Calculated properties

r2SCAN meta-GGA gives HfTiNi2Si2 in Amm2 (+3% (001) biaxial strain, out-of-plane dimension fixed) an energy relative to the unstrained cell of 25.27 meV/atom and a mean in-plane stress, positive in tension of 8.995 GPa.

PET-MAD-S 1.6 (machine-learned potential) gives Al3B2As4Sb in Cm (remark: without LO-TO splitting) a highest zone-center phonon of 586 cm-1.

PET-OMat-S (machine-learned potential) predicts that BaCd2Pd in Cmcm has a formation energy of -0.48 eV/atom.

DFT (PBEsol) predicts that Co2N in P42/mnm (remark: doubtful: two programs disagree under PBEsol) has an extinction coefficient at 589 nm of 4.045, a refractive index at 193 nm of 0.847 and an extinction coefficient at 193 nm of 1.365.

MN15-L predicts that Cu4P6N12O in I-43m has a density of states within about 0.4 eV of the Fermi level of 0.373 states/eV per atom, a spin polarisation near the Fermi level of -78.22 % and a largest spin moment on one atom of 0.591 μB.

HLE17 predicts that Zn2SeS in Pmc21 has an onset of strong absorption (10 per μm) of 3.969 eV, a reflectance at 589 nm of 16.86 %, a refractive index at 589 nm of 2.393, an extinction coefficient at 589 nm of 0.000, a refractive index at 193 nm of 2.123 and an extinction coefficient at 193 nm of 1.856.

HSE06 hybrid DFT gives W2Ru3Ni in Cm a volume of 13.8 Å³/atom.

PET-MAD-S 1.6 (machine-learned potential) predicts that δ-WC has an elastic constant C44 of 253.1 GPa, a Poisson's ratio (Hill average) of 0.218, a longitudinal speed of sound in a polycrystal of 6.518 km/s, a transverse speed of sound in a polycrystal of 3.916 km/s and an elastic Debye temperature of 588.3 K. As measured, it has a C44 of 328 GPa (single crystal, ultrasonic pulse-echo), a Poisson's ratio of 0.21 (ceramic), a longitudinal speed of sound of 6655 m/s, a transverse speed of sound of 4.3 km/s (ceramic, hot-pressed, 2.8 wt% W2C, about 1% porosity) and a Debye temperature of 621 K (calorimetric, per gram-atom basis, average or preferred value, low-temperature heat capacity).

r2SCAN meta-GGA gives AgAlO2 in Pna21 a hole mass (harmonic mean over directions) of 2.326 m_e.

DFT (PBEsol) predicts that Pb6CdSnTe8 in P2/m has a volume of 32.3 Å³/atom.

DFT (PBEsol) gives Ti2MnNi2CoAl2 in P-4m2 a density of 6.488 g/cm³, a mean distance to the nearest neighbour of 2.510 Å, a lattice constant a of 4.091 Å, a lattice constant c of 5.824 Å and a mean distance from the Ni site to its 8 nearest neighbours of 2.511 Å.

HSE06 hybrid DFT predicts that NbMoAl6 in P4/mmm has a bulk modulus of 144 GPa.

DFT (PBEsol) predicts that ZnInGaSe3Te in P1 (-2.4% strain applied along the [100] axis) has a volume of 26.6 Å³/atom.

r2SCAN meta-GGA gives beta1-Ni3Si (applied [110]–[001] shear of +2.4%) a density of states within about 0.2 eV of the Fermi level of 0.549 states/eV per atom, a mean Fermi velocity of 1.572 10⁵ m/s, an energy relative to the unstrained cell of 2.814 meV/atom and a shear stress of 3.598 GPa.

HSE06 hybrid DFT gives Al4B2N2As3P in P1 (at 5 GPa) a calculated band gap of 0.76 eV.

optB88-vdW predicts that La3Hg2Sn4 in C2/m has a formation energy of -0.69 eV/atom.

HSE06+D3(BJ) predicts that C6H11NSe5 in P1 has a calculated smallest direct gap of 2.381 eV.

r2SCAN meta-GGA predicts that SrCaNI in P-6m2 (P3m1 atomic arrangement with 0% mixed pairs) has an energy relative to the P63mc order of 0.776 meV/atom.

MACE-MPA-0 (machine-learned potential) gives Ba4Al2Ge2AsP in Pm (remark: doubtful: it relaxed to a cell whose proportions differ from the given one's by over 8%) a lowest optical phonon at the zone centre (negative if imaginary) of 36.47 cm⁻¹.

PET-OMat-S (machine-learned potential) predicts that W2RuCo5 in Amm2 (+3% uniaxial strain along [010], other dimensions held) has an energy relative to the unstrained cell of 13.81 meV/atom and a uniaxial stress, positive in tension of 11.74 GPa.

r2SCAN meta-GGA gives Co4Pt3Mn2 in C2/m (-1.2% (001) biaxial strain) (remark: doubtful) a volume of 13.3 Å³/atom.

BEEF-vdW predicts that ScAuLiAl in F-43m has a Poisson's ratio (Hill average) of 0.246, a longitudinal speed of sound in a polycrystal of 4.826 km/s, a transverse speed of sound in a polycrystal of 2.799 km/s and an elastic Debye temperature of 361.0 K.

r2SCAN meta-GGA predicts that HgMg5Se4Te2 in P3m1 has a hole mass (harmonic mean over directions) of 0.451 m_e.

r2SCAN meta-GGA predicts that Ga4AlP2As3 in Imm2 (-2.4% (010) biaxial strain) (remark: doubtful) has an extinction coefficient at 589 nm of 0.071.

r2SCAN meta-GGA predicts that PbSnO3 in C2/m (under 6 GPa) has a volume of 14.3 Å³/atom. Experimentally, PbSnO3 (Fd-3m) at ambient pressure has a volume of 15.39 Å³/atom (diffraction).

r2SCAN+D3(BJ) gives Y2ScIrAl3Sn2 in Amm2 a calculated band gap of 0.00 eV.

HSE12s+SOC predicts that C18H4Cl4As4S4 in P-1 (+3% axial strain along [001] at fixed cross-section) has a calculated band gap of 1.43 eV.

HSE06 hybrid DFT predicts that Sr3PbSn2O9 in P-3m1 (under 4 GPa) has a volume of 13.5 Å³/atom.

DFT-LDA predicts that Co2PtAl4 in R-3m (R-3m atomic arrangement with 50% mixed pairs) (remark: doubtful: it includes the strain energy of another functional's geometry) has a formation energy of -0.71 eV/atom.

PBEsol+DMFT gives Hf3TiFe8 in R3m (+1.5% (10-10) biaxial strain) a largest lasting moment of a d shell in the paramagnet of 0.836 μB, a largest instantaneous moment of a d shell of 1.968 μB and a mass enhancement of the quasiparticles of 1.940.

r2SCAN meta-GGA gives V6GePb in Pm-3 (under 6 GPa) a lattice constant a of 4.823 Å, a density of 8.665 g/cm³, a mean distance to the nearest neighbour of 2.374 Å and a mean distance from the Pb site to its 12 nearest neighbours of 2.729 Å.

r2SCAN meta-GGA predicts that Ru4Cu in Immm (+2.4% (001) biaxial strain) has a lattice constant a of 2.756 Å, a lattice constant b of 3.815 Å, a lattice constant c of 13.01 Å, a density of 11.36 g/cm³, a mean distance to the nearest neighbour of 2.567 Å and a shortest distance from Ru to its first shell of neighbours of 2.542 Å.